Calculated properties

Within r²SCAN, B4 Mn1 Nb1 (P6/mmm) is found to have a Nb 4d orbital occupancy per atom of 4.1, a Nb 4d-band center vs. E_F (occupied states) of -4.54 eV, a Mn 3d orbital occupancy per atom of 5.7, a Mn 3d-band center vs. E_F (occupied states) of -3.44 eV, a B 2p orbital occupancy per atom of 2.6 and a B 2p-band center vs. E_F (occupied states) of -6.18 eV. Within r²SCAN, Sc4 Se8 Y3 (C2/m) is found to have a partial DOS of Y 4d states at E_F per eV and Y atom of 0.59, a partial DOS of Sc 3d states at E_F per eV and Sc atom of 1.10 and a partial DOS of Se 4p states at E_F per eV and Se atom of 0.064. Within r2SCAN+rVV10, C16H32N2O9 (C2) is found to have a splitting of the top two valence bands of 0.11 eV. Within r2SCAN+U, Cu3Fe4CmO12 (Im-3) is found to have an atomic volume of 10.1 Å³/atom. Within r²SCAN, LaGa2Al (C2/m) is found to have a real part of the dielectric function at 633 nm of 4.1 and an imaginary part of the dielectric function at 633 nm of 27. Within r2SCAN+U, Co2 O3 (Pbcn) is found to have a bulk-to-shear modulus ratio of 1.54, a P-wave velocity V_P of 8.83 km s⁻¹, a transverse elastic wave velocity v_t of 5.21 km s⁻¹, a mean acoustic wave velocity of 5.77 km s⁻¹, a T_D of 852 K and a lower limit of lattice thermal conductivity of 2.6 W/(m K). Within r2SCAN+rVV10, K1 Pa1 S3 (R-3) is found to have a m_h (∥ ab) of 1.5 mₑ and a hole effective mass along [001] of 14 mₑ. Within r²SCAN, stannite-type Cu2CoSnSe4 is found to have a bulk elastic modulus of 65 GPa. Measurements on it find a bulk modulus of 51.2 GPa (stannite, ceramic, 300 K, ultrasonic). Within r²SCAN, Ge3 N2 Th4 (C2/m) is found to have an ε″ (interband, 0.5 eV) of 25, an ε″ (interband, 0.75 eV) of 24, an ε″ (interband, 1 eV) of 14, an ε″ (interband, 1.25 eV) of 14, an ε″ (interband, 1.5 eV) of 16 and an ε″ (interband, 2 eV) of 14. Within r²SCAN, Bi2 Cl1 Lu1 O4 (P4/mmm) is found to have a Bi 6p orbital occupancy per atom of 1.4, a DOS-weighted average of E − E_VBM over occupied Bi 6p states of -3.55 eV, an O 2p orbital occupancy per atom of 5.0, a DOS-weighted average of E − E_VBM over occupied O 2p states of -2.54 eV, a Cl 3p orbital occupancy per atom of 5.6 and a DOS-weighted average of E − E_VBM over occupied Cl 3p states of -2.19 eV. Within HSE06, NaCeOsH6 (F-43m) is found to have a calculated VBM–CBM gap of 3.27 eV. Within r²SCAN, Cu1 Fe2 Ti3 (P4/mmm) is found to have an avg. Bader charge (Ti) of 1.24 e, an avg. Bader charge (Fe) of -1.28 e and an avg. Bader charge (Cu) of -1.14 e.